Computed values

SnI2O6F2 (P2_1), neutral I monovacancy (V_I) (site 2 of 2), simulation box of 44 atoms
functional: HSE06+D3(BJ)
remark: doubtful
calculated largest gap near E_F: 3.211 eV
measured: undoped SnI2O6F2 (P21): band gap = 4.08 eV

CaAl2Si2-type BaMg2As2 (P-3m1), (11-20) surface, 11.2 Å film
functional: GGA-PBEsol
surface energy per unit area: 0.8 J m-2